When tetragonal FeIr2Rh in I-4m2, no. 119 (external pressure of 4 GPa) is calculated with r²SCAN, the volume is 13.5 Å3/atom.
We ran r²SCAN on cubic LiAg3TiSe4 in P-43m, no. 215 and found that its volume is 25.6 Å3/atom.
We ran PET-OMat-S (machine-learned potential) on cubic Mn3CrRu4 in Im-3m, no. 229 and found that its volume is 13.3 Å3/atom.
When orthorhombic YSc2InN4 in Cmmm, no. 65 is calculated with WC, the volume is 12.3 Å3/atom.
When rhombohedral Si4As7N in R3, no. 146 is calculated with r²SCAN, the volume is 17.0 Å3/atom.
When Ba2LaRuO6 in R-3 (+1% uniaxial strain along [11-20]) is calculated with PBEsol (remark: not the ground state), the volume is 15.3 Å3/atom. In experiments on unstrained Ba2LaRuO6 (P-1), the volume is 15.59 Å³/atom (diffraction).
We ran PBEsol on orthorhombic AgBiSeF2 in Cmcm, no. 63 and found that its volume is 21.3 Å3/atom.
We ran r²SCAN on MgPb2S2Se in Immm and found that its volume is 24.6 Å3/atom.